Q: What does HSE03 give for Au1 Cd1 Ge4 Sb4 (#3) (under an applied pressure of 3 GPa)?
A: The D(E) averaged from about 0.2 eV below to about 0.2 eV above EF is 0.358 states/eV per atom.

Q: What does PBEsol+SOC give for Bi1 Ir1 La1 O6 (#163)?
A: The highest spin moment of any atom is 0.030 μB.

Task: estimate the r2SCAN+D3(BJ) result for C28H26N4S4 (P-1) (at 1.5 GPa).
Answer: largest S–ligand distance in the first coordination shell 1.749 angstrom and change in cell volume -9.536 %

Task: estimate the HSE06 result for lakargiite (CaZrO3) (under biaxial strain of +2.4% in the (010) plane).
Answer: mean atomic volume 13.3 Å3/atom
When unstrained CaZrO3 (Pnma) is measured, the volume is 12.87 Å³/atom (diffraction).